First-principles data

Q: What does r2SCANh give for RbAuI3 [C2/m, monoclinic] (geometry from r2SCAN plus rVV10 nonlocal correlation)?
A: The calculated least direct gap is 0.99 eV.

Task: estimate the BEEF-vdW result for Nowotny chimney-ladder Mn15Si26.
Answer: spin moment of Mn 0.16 μB

Task: estimate the rev-vdW-DF2 result for V5Ge3 [I4/mcm, tetragonal].
Answer: volume 13.6 Å³ per atom
Experiment gives V5Ge3 (P63/mcm) a volume of 14.23 Å³/atom (diffraction).

Task: estimate the vdW-DF-cx result for CsCl-type ScAg.
Answer: lattice constant a 3.386 Å
As measured, it has a = 3.412 Å (diffraction).

Task: estimate the r2SCAN+D4 result for full-Heusler Ni2MnSn.
Answer: net moment 1.10 μB per atom
In experiments on it, the saturation moment per atom is 1.02 μB.

Q: What does r2SCAN meta-GGA give for orthorhombic lanthanum iron oxide [Pnma, orthorhombic]?
A: The lattice constant a is 5.611 Å, the lattice constant b is 7.881 Å and the lattice constant c is 5.561 Å.
As measured, it has a = 3.931 Å (perovskite, pseudo-cubic cell parameter, on the paper's own axes).

Q: What does mTASK give for Fe2GeO4 [Fd-3m] (on the r2SCAN+U structure)?
A: The calculated band gap is 1.10 eV.
Measurements on it find an optical gap of 2.3 eV (spinel, single crystal, approximate, optical absorption edge).

Q: What does rev-vdW-DF2 give for crocoite (lead(II) chromate)?
A: The calculated band gap is 1.81 eV.
When it is measured, the band gap is 2.3 eV.

Q: What does r2SCANh give for YAg [Pm-3m]?
A: The volume is 23.9 Å³ per atom.
In experiments on YAg (Pm-3m), the volume is 23.70 Å³/atom (diffraction).

Task: estimate the r2SCAN meta-GGA result for cubic BaSnO3 [Pm-3m] (on the r2SCAN+rVV10 structure) (remark: of the electrons alone, at long wavelengths).
Answer: refractive index 2.08 and birefringence 0.000
Experiment gives BaSnO3 (Pm-3m) a refractive index of 2.35 (single crystal, at 355 nm, melt-grown, ellipsometry).

Q: What does r2SCAN+rVV10 give for celestine (strontium sulphate) [Pnma, orthorhombic]?
A: The bulk modulus is 72 GPa.
Experiment gives it a bulk modulus of 63 GPa (100 K).

Q: What does vdW-DF3-opt2 give for cooperite (platinous sulfide)?
A: The volume is 18.7 Å³ per atom.
Experiment gives PtS (P42/mmc) a volume of 18.36 Å³/atom (diffraction).

Task: estimate the SCAN result for SmPd2Al3 [P6/mmm].
Answer: longitudinal speed of sound 5.53 km/s, transverse speed of sound 3.07 km/s and Debye temperature 391 K

Q: What does revPBE give for CsCl-type CsI [Pm-3m]?
A: The isotropic shear modulus is 3.31 GPa, the isotropic Young's modulus is 8.56 GPa, the isotropic Poisson's ratio is 0.295, the elastic constant C11 is 17.5 GPa, the elastic constant C12 is 1.7 GPa and the elastic constant C13 is 1.7 GPa.
In experiments on it, the shear modulus is 7.24 GPa (CsCl type, 298 K, Hill average of measured single-crystal constants, ultrasonic pulse), the Young's modulus is 18 GPa (cubic, 293 K, polycrystal average from single-crystal data), the Poisson's ratio is 0.27 (cubic, polycrystal, 293 K), the C11 is 24.5 GPa (CsCl structure, single crystal, 298 K, adiabatic, ultrasonic) and the C12 is 6.7 GPa (300 K).

Q: What does r2SCAN0 give for WCl6 [R-3]?
A: The energy of formation is -0.97 eV per atom.
In the lab, it shows a formation enthalpy of -602.5 kJ/mol (298 K).

Task: estimate the r2SCAN meta-GGA result for M'-type yttrium orthotantalate.
Answer: cohesive energy 7.44 eV per atom